Task: estimate the GFN1-xTB (tight binding) result for CGeSi₄ (P3m1).
Answer: bulk elastic modulus 86 GPa

Q: What does PBEsol give for AlNb₆Sb (Pm3̄)?
A: The cell volume per atom is 17.5 Å3/atom.

Q: What does PBE+U give for CGd₅Si₃ (P6₃/mcm)?
A: The largest single-site spin moment (m_max) is 6.980 μB.

Q: What does PBE give for WMoN2 (P3m1) (P3m1 order with 12% unlike pairs)?
A: The cell volume per atom is 10.2 Å3/atom.

Q: What does PBEsol give for GeN₄Sn₂ (P2₁/m)?
A: The lowest optical phonon frequency at Γ (imaginary shown as negative) is 60.90 cm⁻¹.

Task: estimate the r²SCAN result for Al₂CoNi (P4/mmm) (at p = 8 GPa).
Answer: cell volume per atom 11.1 Å3/atom

Task: estimate the r²SCAN result for AlBi₃Ga₃P (Cm).
Answer: density of states N(E) averaged over approximately EF ± 0.2 eV 0.059 states/eV per atom

Q: What does PBEsol give for hexagonal close-packed Nb (remark: doubtful: it includes the strain energy of another functional's geometry)?
A: The ΔE vs. BCC is 308.8 meV per atom.

Task: estimate the Tersoff (force field) result for Ge₃Si (P6̄m2) (-1% strain applied along the [0001] axis).
Answer: lowest optical phonon frequency at Γ (imaginary shown as negative) 75.41 cm⁻¹

Q: What does PBE give for AuInO₃ (C2/c) (-1% isotropic strain within the (010) plane) (remark: doubtful)?
A: The computed Eg is 1.13 eV.

Q: What does r²SCAN give for CsMn₃MoO₉ (P6̄c2)?
A: The largest single-site spin moment (m_max) is 3.180 μB.

Q: What does LAK give for CuFI₂V (P2/m)?
A: The largest single-site spin moment (m_max) is 2.663 μB.

Q: What does PBEsol give for Ge₂Si (I4̄m2) (+1% isotropic strain within the (110) plane) (remark: without LO-TO splitting)?
A: The top zone-centre optical mode is 396 cm⁻¹.

Task: estimate the Tersoff (force field) result for 4H-Ge (+1% isotropic strain within the (0001) plane).
Answer: cell volume per atom 23.0 Å3/atom
When unstrained Ge (Fd-3m) is measured, the volume is 22.63 Å³/atom (diffraction).

Task: estimate the PBE+D3(BJ) result for Al₃As₃GaSb (Cm) (strained +3% in shear between [001] and [010]) (remark: doubtful).
Answer: electron effective mass 0.30 m_e

Task: estimate the PBEsol result for Al₃C₅Zr₃ (P6₃/mmc) (+3% strain applied along the [0001] axis).
Answer: density of states N(E) averaged over approximately EF ± 0.4 eV 0.096 states/eV per atom, strain energy Es 10.76 meV per atom and uniaxial stress σ (positive in tension) 9.399 GPa

Q: What does mBJ give for wolframite-type O₄WZn (+1% isotropic strain within the (100) plane)?
A: The computed Eg is 3.88 eV.

Q: What does PBE give for AsHg₂I (R3m) (+0.8% isotropic strain within the (0001) plane)?
A: The cell volume per atom is 37.3 Å3/atom.

Q: What does PBEsol give for Al₃O₆Ti (R3)?
A: The cell volume per atom is 9.1 Å3/atom.

Task: estimate the PBEsol result for CsErSe₄ (P4/nbm) (under uniaxial strain of +1.6% in the [001] direction, other dimensions fixed) (remark: not the ground state).
Answer: mean nearest-neighbor separation 2.710 angstrom, shortest center-to-vertex distance in the Er coordination polyhedron 2.949 angstrom and longest center-to-vertex distance in the Er coordination polyhedron 2.949 angstrom

Q: What does PBEsol give for HgS₃TeZn₃ (Cm) (+1.5% strain applied along the [001] axis)?
A: The a-axis length is 14.91 angstrom, the lattice parameter b is 3.937 angstrom, the unit-cell parameter c is 6.994 angstrom, the D_calc is 5.662 g/cm^3, the mean nearest-neighbor separation is 2.407 angstrom and the shortest center-to-vertex distance in the S coordination polyhedron is 2.351 angstrom.

Q: What does r²SCAN give for AlCuTi₂ (Cmmm)?
A: The cell volume per atom is 15.1 Å3/atom.

Task: estimate the rev-vdW-DF2 result for MgSnO3 (R3m) (-1% biaxial strain in the (0001) plane).
Answer: lowest optical phonon frequency at Γ (imaginary shown as negative) 31.38 cm⁻¹

Q: What does PBE give for AlB₂ (P6/mmm)?
A: The density of states N(E) averaged over approximately EF ± 0.2 eV is 0.124 states/eV per atom.

Task: estimate the PBEsol result for GaGeV₆ (Pm3̄) (-1% isotropic strain within the (001) plane).
Answer: cell volume per atom 13.2 Å3/atom

Q: What does SevenNet-l3i5 (machine-learned potential) give for Cl₆Cs₂Pt (Fm3̄m) (under uniaxial strain of +1.5% in the [001] direction, other dimensions fixed)?
A: The strain energy Es is 0.314 meV per atom and the uniaxial stress σ (positive in tension) is 0.203 GPa.

Task: estimate the LDA result for Sn3PO4F3 (R3) (+1% biaxial strain in the (0001) plane, other dimensions held) (remark: doubtful).
Answer: electron effective mass 0.91 m_e

Task: estimate the PET-OMAD-S (machine-learned potential) result for BrClK₂ (C2/m) (strained +6.75% in shear between [100] and [010]).
Answer: strain energy Es 6.643 meV per atom and shear stress component 0.975 GPa

Task: estimate the PBE result for Mg4ZrN4 (P-43m) (+0.5% biaxial strain in the (001) plane) (remark: without LO-TO splitting).
Answer: top zone-centre optical mode 640 cm⁻¹

Q: What does rev-vdW-DF2 give for S₂SnZn (P6̄m2)?
A: The computed direct band gap is 1.360 eV.

Q: What does optB88-vdW give for Ge₄HfTaZr₂ (Pmmm) (-1% isotropic strain within the (010) plane)?
A: The computed Eg is 0.00 eV.

Task: estimate the rev-vdW-DF2 result for AlO₃Sb (P4mm).
Answer: direction-averaged hole mass mh (harmonic mean) 0.449 m_e